DFT-PBEsol gives trigonal NaAgBaFeV2O8 (No. 156) (-1% (0001) biaxial strain) a volume of 12.5 Å^3/atom.
r²SCAN+D4 gives orthorhombic La2GaTe (No. 63) (remark: doubtful: it includes the strain energy of another functional's geometry) an enthalpy of formation of -1.26 eV atom⁻¹.
optB88-vdW gives hexagonal RuB (No. 187) an average DOS within approximately ±0.2 eV of the Fermi level of 0.291 states/eV per atom and a mean Fermi speed of 6.384 10⁵ m/s.
DFT-PBEsol gives Hf5Ge3 (P63/mcm) an average DOS within approximately ±0.4 eV of the Fermi level of 0.490 states/eV per atom.
DFT (r2SCAN) predicts that Nb4CdGaC2 (P-6m2) has an enthalpy of formation of -0.54 eV atom⁻¹.
HLE17 predicts that orthorhombic Na2FeBr4 (No. 65) (moments aligned ↑↑↓) has a net spin moment of 0.19 Bohr magnetons per atom.
DFT-PBEsol predicts that rhombohedral HgCdSeTe (No. 160) (remark: without LO-TO splitting) has a highest Γ-point phonon frequency of 174 cm⁻¹.
hybrid DFT (HSE06) gives triclinic InAsS3Se (No. 1) (at the lattice parameters of InPS3Se) a calculated band gap of 2.61 eV.
DFT (r2SCAN) gives monoclinic CaPdGa (No. 14) (+3% (100) biaxial strain) a volume of 21.3 Å^3/atom.
DFT (r2SCAN) predicts that tetragonal Ba2Zn7Ge (No. 115) has a crystal density of 6.114 g/cm³, an avg. NN distance r_NN of 2.782 Å, a unit cell dimension a of 4.511 Å, a lattice constant c of 10.74 Å and a mean bond length between the Ge site and its 4 nearest neighbours of 2.637 Å.
mTASK predicts that tetragonal TiLiAu (No. 107) (at the lattice parameters of TiPdAu) has an average DOS within approximately ±0.2 eV of the Fermi level of 0.496 states/eV per atom, a mean Fermi speed of 3.794 10⁵ m/s, a spin polarization around the Fermi energy of 27.19 % and a maximum site-projected spin moment of 1.069 μB.
hybrid DFT (HSE06) gives TiCrP (P-62m) (+2.4% biaxial strain in the (0001) plane) a volume of 12.8 Å^3/atom. When unstrained TiCrP (P-62m) is measured, the volume is 12.96 Å³/atom (diffraction).
r²SCAN+D3(BJ) predicts that monoclinic Hf3PtS4Te4 (No. 10) (+2% (100) biaxial strain) has a unit cell dimension a of 6.557 Å, a unit-cell parameter b of 3.822 Å, a lattice constant c of 13.02 Å, a crystal density of 6.973 g/cm³, an avg. NN distance r_NN of 2.632 Å and a minimum distance from Te to its nearest neighbors of 2.857 Å.
SevenNet-l3i5 (machine-learned potential) gives rhombohedral Co2Ag3 (No. 166) an enthalpy of formation of 0.37 eV atom⁻¹.
RPA@PBEsol predicts that tetragonal TiAg (No. 141) (remark: doubtful: it includes the strain energy of another functional's geometry) has an enthalpy of formation of 0.16 eV atom⁻¹. In experiments on TiAg (P4/nmm), the formation enthalpy is -3.199 kJ/mol (powder, direct synthesis calorimetry).
r²SCAN-L predicts that Zr8C4O (P-4m2) (+1.5% biaxial strain in the (001) plane, other dimensions held) has an average DOS within approximately ±0.4 eV of the Fermi level of 0.536 states/eV per atom.